{"compound": "Ruddlesden-Popper Sr2TiO4", "space_group": "I4/mmm", "method": "LAK", "computed E_gap [eV]": 2.5, "experiment": "optical gap = 3.46 eV (from a Tauc plot for an indirect gap, at an unstated temperature, by diffuse reflectance, on a powder)"}
{"compound": "cubic YP", "space_group": "Fm-3m, No. 225", "method": "DFT (PBE)", "Hill-averaged Poisson ratio": 0.219, "longitudinal acoustic velocity (polycrystalline average) [km s⁻¹]": 6.230, "transverse acoustic velocity vT in polycrystalline form [km s⁻¹]": 3.737, "θD from elastic constants [K]": 434.2}
{"compound": "tetragonal In₂Te₅", "space_group": "I4/m, No. 87", "method": "DFT (PBEsol)", "ρ_calc [g/cm³]": 6.232, "average nearest-neighbor distance [Å]": 2.855, "lattice parameter along the a axis [Å]": 7.966, "cell length c [Å]": 7.287, "average In-site bond length (4 nearest neighbors) [Å]": 2.828}
{"compound": "orthorhombic ordered Ta₀.₅Nb₀.₅N", "space_group": "Pmm2, No. 25", "method": "MACE-MPA-0 (machine-learned potential)", "remark": "without LO-TO splitting", "highest optical phonon frequency at Γ [cm⁻¹]": 582}
{"compound": "tetragonal Al₁₂Hf₃Sc", "space_group": "P4mm, No. 99", "method": "MACE-MPA-0 (machine-learned potential)", "volume [A^3/atom]": 17}
{"compound": "tetragonal Hf₂SrBaO₆", "space_group": "P4/mmm, No. 123", "system": "-1% biaxial strain in the (100) plane", "method": "DFT (PBEsol)", "volume [A^3/atom]": 14}
{"compound": "orthorhombic YSc₂N₃", "space_group": "Immm, No. 71", "method": "DFT-LDA", "remark": "doubtful: it includes the strain energy of another functional's geometry", "heat of formation [eV/atom]": -2.2}
{"compound": "TiSnS", "space_group": "P3m1", "method": "DFT (PBE)", "volume [A^3/atom]": 21}
{"compound": "sinoite (Si₂N₂O)", "system": "+2.4% uniaxial strain along [010]", "method": "DFT (PBE)", "volume [A^3/atom]": 12, "experiment": "unstrained Si2N2O (Cmc21): volume = 11.76 Å³/atom (diffraction)"}
{"compound": "SrMgSe2", "space_group": "R-3m", "method": "PBEsol+D3", "electron band mass [mₑ]": 0.17}
{"compound": "orthorhombic ordered Ge₀.₅Si₀.₅O₂", "space_group": "Cmmm, No. 65", "system": "-3% biaxial strain in the (001) plane", "method": "DFT (PBEsol)", "longest Ge–X distance (X = first-shell neighbor) [Å]": 1.860, "εzz (z normal to the (001) plane) [%]": 1.936}
{"compound": "tetragonal ZrCoP₂", "space_group": "P4/nmm, No. 129", "system": "+3% uniaxial strain along [001]", "method": "MACE-MPA-0 (machine-learned potential)", "volume [A^3/atom]": 14}
{"compound": "monoclinic Ba₄SbNbS₈", "space_group": "C2/m, No. 12", "method": "DFT (PBE)", "heat of formation [eV/atom]": -1.5}
{"compound": "CsCl-type FeCo", "method": "DFT (PBEsol)", "N(E) within ~0.2 eV of EF [states/eV per atom]": 0.760, "average vF [10⁵ m/s]": 3.703, "degree of spin polarisation around EF [%]": -59.31, "isotropic shear modulus μ (Hill approximation) [GPa]": 98.72, "E_Hill [GPa]": 256.9, "C11 [GPa]": 290.5}
{"compound": "tetragonal In₃O₄Br", "space_group": "P4/mmm, No. 123", "method": "DFT (PBE)", "remark": "doubtful", "N(E) within ~0.2 eV of EF [states/eV per atom]": 0.025}
{"compound": "orthorhombic Ni₅PtFe₂", "space_group": "Pmm2, No. 25", "method": "PET-OMat-S (machine-learned potential)", "lowest optical phonon frequency at Γ (imaginary shown as negative) [cm⁻¹]": 69.67}
{"compound": "SnHfO4", "space_group": "P-421m", "method": "DFT (PBEsol)", "heat of formation [eV/atom]": -2.6}
{"compound": "trigonal Sn₃SSe₂", "space_group": "P-3m1, No. 164", "method": "DFT (PBEsol)", "B0 [GPa]": 58}
{"compound": "BaSnO2", "space_group": "P4mm", "system": "-2.25% biaxial strain in the (001) plane", "method": "r2SCAN meta-GGA", "energy difference ΔE with respect to the unstrained lattice [meV/atom]": 4.328, "average of the two in-plane principal stresses (tension taken as positive) [GPa]": -1.627}
{"compound": "orthorhombic AuPd₂", "space_group": "Immm, No. 71", "method": "DFT (PBE)", "volume [A^3/atom]": 16}
{"compound": "MgBr₂", "system": "2D sheet", "method": "HSE06@PBE", "E_vac − E_VBM [eV]": 8.1}
{"compound": "β-FeB", "space_group": "Pnma", "system": "-2.25% biaxial strain in the (001) plane", "method": "DFT (PBEsol)", "N(E) within ~0.2 eV of EF [states/eV per atom]": 0.794, "degree of spin polarisation around EF [%]": -73.68, "maximum atom-resolved spin moment [μ_B]": 1.206, "experiment": "unstrained FeB (Pnma): ordered moment = 1.1 μB (for Fe, 4 K, magnetisation)"}
{"compound": "orthorhombic ReV₂WS₈", "space_group": "Pmm2, No. 25", "method": "rev-vdW-DF2", "N(E) within ~0.4 eV of EF [states/eV per atom]": 0.295}
{"compound": "tetragonal SnZrPb₂O₆", "space_group": "I4mm, No. 107", "method": "SevenNet-l3i5 (machine-learned potential)", "lowest optical phonon frequency at Γ (imaginary shown as negative) [cm⁻¹]": -86.62}